Calculated properties

* ordered ZnS₀.₂₅Se₀.₅Te₀.₂₅ in P3m1: PBE enthalpy of formation -0.63 eV atom⁻¹
* ordered Mg₀.₅Cd₀.₅S₀.₅Se₀.₅ in P3m1: PET-OMAD-S (machine-learned potential) volume 25.4 A^3/atom
* B2 MgAg in Pm-3m: LDA volume 17.1 A^3/atom [observed: volume 16.85 Å³/atom (diffraction)]
* Se in C2/m: optB88-vdW (remark: doubtful: the k-mesh, or the interpolation on it, may be too coarse) density of states within about 0.2 eV of the Fermi energy 0.173 states/eV per atom, ⟨v_F⟩ 5.336 10⁵ m/s
* layered LiCoO₂, +1% biaxial strain parallel to (0001): MACE-MPA-0 (machine-learned potential) volume 8.6 A^3/atom [observed: unstrained LiCoO2 (R-3m): volume 8.04 Å³/atom (298 K, diffraction)]
* PbZn₃Se₂Te₂ in Cm: PBE+D3 volume 29.1 A^3/atom
* CuInP₂Se₆, two-dimensional structure, -1% uniaxial strain along the shortest lattice vector: PBEsol hole conductivity effective mass (directional harmonic mean) 0.493 mₑ, strain-induced change in total energy 0.577 meV/atom, σ_2D (uniaxial, tensile positive) -0.493 N/m
* ReO3-type WO₃, +1.6% biaxial strain parallel to (001): PBEsol volume 14.2 A^3/atom [observed: unstrained WO3 (P21/c): volume 13.24 Å³/atom (diffraction)]
* CaPbNb₂O₆ in P4/mmm: MACE-MPA-0 (machine-learned potential) bulk elastic modulus 171 GPa
* ordered In₀.₅Ga₀.₅P₀.₂₅As₀.₇₅ in R3m: PET-OMat-S (machine-learned potential) enthalpy of formation -0.26 eV atom⁻¹
* SnPbSeTe in Pmn2₁, at 1.5 gigapascals: TASK electron band mass 0.22 mₑ
* LuScTa2O8 in P2, -2.25% biaxial strain in the (001) plane, other dimensions held: PBEsol electron band mass 1.21 mₑ
* ordered Ge₀.₁₂₅Si₀.₈₇₅ in P-43m, -1.5% biaxial strain parallel to (001): PBEsol volume 20.0 A^3/atom
* AuAlSe₂ in Pmn2₁, [100] axis strained by +2.4%, remaining dimensions unchanged: LDA calculated smallest valence-to-conduction band gap at the same k-point 0.427 eV
* face-centered cubic W: PBEsol density of states within about 0.2 eV of the Fermi energy 1.254 states/eV per atom
* c-BP: GW (G₀W₀@LDA) calculated band gap E_g 2.07 eV [observed: band gap 2.0 eV (zinc blende)]
* ordered In₀.₅Ga₀.₅P₀.₅As₀.₅ in R3m: PET-OMAD-S (machine-learned potential) enthalpy of formation -0.26 eV atom⁻¹
* cubic spinel Mn₃O₄ in Fd-3m: PET-OMat-S (machine-learned potential) wavenumber of the lowest-lying optical phonon at the Brillouin zone centre (negative if imaginary) -534.5 cm⁻¹
* AlMo in Cmmm, constrained to the WMo lattice: PBE density of states within about 0.2 eV of the Fermi energy 0.461 states/eV per atom
* ordered Ba₀.₅Sr₀.₅NbO₃ in P4/mmm: SevenNet-l3i5 (machine-learned potential) wavenumber of the lowest-lying optical phonon at the Brillouin zone centre (negative if imaginary) 58.82 cm⁻¹
* GaAl₂PAs₂ in P3m1, -2.4% biaxial strain parallel to (0001): PET-MAD-S 1.6 (machine-learned potential) volume 21.2 A^3/atom
* VTe₂, two-dimensional structure, uniaxial strain of +2.25% in the sheet plane, transverse to the shortest primitive vector, no Poisson relaxation: PBE magnetic moment per atom 0.34 μB per atom
* LaBiGa₂O₆ in I-42m: PBEsol calculated band gap E_g 2.43 eV
* BaMn2SnO6 in P4/mmm: PET-OMat-S (machine-learned potential) (remark: without LO-TO splitting) highest Γ-point phonon frequency 618 cm⁻¹
* SrNi₂As₂ in I4/mmm: PBE volume 18.2 A^3/atom
* Heusler MnNi₂Ge, at 2.5 gigapascals: LDA magnetic moment per atom 0.91 μB per atom
* YAl₃N₄ in P3m1: SevenNet-0 (machine-learned potential) volume 12.4 A^3/atom
* CoAuCu in P3m1: PBE magnetic moment per atom 0.00 μB per atom
* SiC in P3m1, +3.38% [0001]/[1-100] shear strain: HSE06@PBE calculated band gap E_g 2.47 eV [observed: unstrained SiC (hexagonal, P63mc): band gap 2.99 eV (indirect)]
* TiWO₅ in Cc, +2.4% biaxial strain parallel to (100): PBE+U hole conductivity effective mass (directional harmonic mean) 3.129 mₑ
* Ge3SiO8 in C2/m, -2.4% uniaxial strain along [001]: rev-vdW-DF2 electron band mass 0.29 mₑ
* fcc Ru: PBE volume 13.8 A^3/atom [observed: Ru (P63/mmc): volume 13.55 Å³/atom (diffraction)]